Simulation summary

In the lab, Mg2GeO4 (Fd-3m) shows a volume of 10.01 Å³/atom (diffraction). Within DFT-HSE06, magnesium orthogermanate (Mg₂GeO₄) (I4̄2d) is found to have a V/N of 12.1 A^3/atom.